Simulation summary

PET-OMAD-S (machine-learned potential) gives aluminum antimonide [F-43m] ((110)-plane biaxial strain: -0.75%) an atomic volume of 28.8 A^3/atom. Experiment gives unstrained AlSb (F-43m) a volume of 28.86 Å³/atom (diffraction).